Within DFT (LDA), Ni6Au2Sn4BiSb [No. 1] (remark: doubtful: it includes the strain energy of another functional's geometry) is found to have an energy of mixing from Ni3AuSn2Sb and Ni3AuSn2Bi in the Cm structure of 0.569 meV/atom. Within DFT-HSE06, a neutral vacant Ag site (site 2 of 2) in Ag3Ni3TeO8 [No. 12] (30-atom supercell, referenced to the pure elements) (remark: doubtful: it includes the strain energy of another functional's geometry) is found to have a defect formation energy of 0.28 eV. Within TM, Ti2Sn3S6Se4 [No. 12] (remark: doubtful: it includes the strain energy of another functional's geometry) is found to have an energy of formation of -0.76 eV per atom. Within PET-OMat-S (machine-learned potential), W3SeS [No. 63] (remark: doubtful: it includes the strain energy of another functional's geometry) is found to have an energy of formation of 0.06 eV per atom. The (010) surface of RbSb [P21/c] (14.3 Å film) was studied in DFT-HSE06, where its theoretical band gap equals 0.00 eV. Measurements on bulk RbSb (P212121) find a band gap of 0.88 eV. Co5Pd2 [No. 12] was studied in MEAM (force field), where its volume equals 12.2 Å³ per atom. A neutral In vacancy (8-fold site) in La9Ru4In5 [I4/mmm] (36-atom cell) was studied in vdW-DF-C09, where its density of states within about 0.4 eV of the Fermi level equals 0.869 states/eV per atom. Within MACE-MPA-0 (machine-learned potential), a Si-on-Ge substitution (site 2 of 2) in ordered Cd0.5Zn0.5GeAs2 [No. 82] (1 out of 8) is found to have a substitution energy of -0.10 eV. A (010) film of IrTe5 (about 8 Å thick, with Se for the outermost Te) was studied in DFT (LDA), where its work function equals 5.23 eV. Co3Pd2Ni3 [No. 156] was studied in DFT-r2SCAN, where its density of states within about 0.4 eV of the Fermi level equals 1.012 states/eV per atom, its spin polarisation near the Fermi level equals -70.25 % and its largest spin moment on one atom equals 2.082 μB. Within PET-OMat-S (machine-learned potential), LaLuB4C4 [P4/m] is found to have a transverse speed of sound in a polycrystal of 4.162 km/s and an elastic Debye temperature of 623.0 K. The (10-10) facet of Pt5Ni [No. 189] (16.3 Å thick film) was studied in DFT-r2SCAN (remark: doubtful), where its work function equals 5.22 eV. ZnPb3Se4 [No. 221] was studied in DFT (LDA), where its volume equals 25.0 Å³ per atom. Within DFT-r2SCAN, a Bi-on-Sn substitution in Zr6AuSn [No. 200] (1 out of 4) is found to have a lattice constant a of 5.572 Å, a mean distance from the doped site to its 12 nearest neighbours of 3.152 Å and a change in volume per atom of 0.497 %. A neutral vacant W site (next to 3 Mo and 5 W) in W4Mo3 [No. 12] (periodic cell with 28 atoms) was studied in DFT-r2SCAN, where its mean outward shift of the defect site's first shell of neighbours equals -0.022 Å and its largest shift of a host atom equals 0.038 Å. Within DFT-PBEsol, Mg2V2O7 [No. 12] is found to have a lowest optical phonon at the zone centre (negative if imaginary) of 74.96 cm⁻¹. A neutral vacant H site (site 3 of 3) in RbKCaH4 [No. 107] (periodic cell with 35 atoms) was studied in SCAN+rVV10, where its net spin moment of the cell equals 1 μB and its largest spin moment on one atom equals 0.052 μB. An As-on-Pd substitution in TaPd [No. 129] (1 out of 16) was studied in DFT-HSE06, where its substitution energy equals 0.70 eV. Within DD-RSH-CAM, CdGa2O4 [No. 40] is found to have a theoretical widest gap near the Fermi level of 4.295 eV and a theoretical gap between filled and empty levels of 4.295 eV. In experiments on CdGa2O4 (Fd-3m), the band gap is 3.5 eV (powder, diffuse reflectance). Ru2PtAg [No. 160] was studied in PET-OMAD-S (machine-learned potential), where its volume equals 14.5 Å³ per atom. Within DFT-r2SCAN, Ca2TaPt3Si4 [No. 21] is found to have a density of states within about 0.4 eV of the Fermi level of 0.375 states/eV per atom. A neutral vacant Ti site (next to 4 C and 2 N) in Ti5CN4 [No. 139] (periodic cell with 50 atoms) was studied in r2SCAN+rVV10, where its density of states within about 0.4 eV of the Fermi level equals 0.340 states/eV per atom. FeCo4Ni2Pd [No. 6] was studied in BEEF-vdW, where its density of states within about 0.4 eV of the Fermi level equals 1.057 states/eV per atom, its spin polarisation near the Fermi level equals -71.43 % and its largest spin moment on one atom equals 2.728 μB. The (0001) facet of Rh7Pt2 [No. 162] (19.8 Å thick film) was studied in DFT-r2SCAN, where its surface energy equals 2.37 J/m². The (010) surface of CsRbHOCl [Cm] (8.6 Å film) was studied in N12, where its theoretical smallest direct gap equals 2.179 eV. Within DFT-PBEsol, a neutral vacant Al site in NbRu3Al2 [No. 123] (periodic cell with 24 atoms) is found to have a density of states within about 0.4 eV of the Fermi level of 0.627 states/eV per atom. Within HSE12, Ra2MgF6 [No. 139] (remark: doubtful) is found to have a hole mass (harmonic mean over directions) of 3.046 m_e. ZrTiPd [No. 129] was studied in DFT-PBEsol, where its energy of formation equals -0.47 eV per atom. The (010) surface of Na2PtS2 [Immm] (13.2 Å film) was studied in DFT-PBEsol, where its surface energy equals 0.39 J/m². The (001) facet of NbNiSi [No. 62] (10.5 Å thick film) was studied in SevenNet-0 (machine-learned potential), where its surface energy equals 2.30 J/m². Within MGGAC, the (11-20) facet of Pd2AsTe [No. 187] (6.0 Å thick film) is found to have a work function of 5.07 eV. Within DFT-r2SCAN, Sn substituting for Ti (site 1 of 3) in Hf4Ti3CN6 [R3m] (16.7% Sn) is found to have a density of states within about 0.4 eV of the Fermi level of 0.291 states/eV per atom.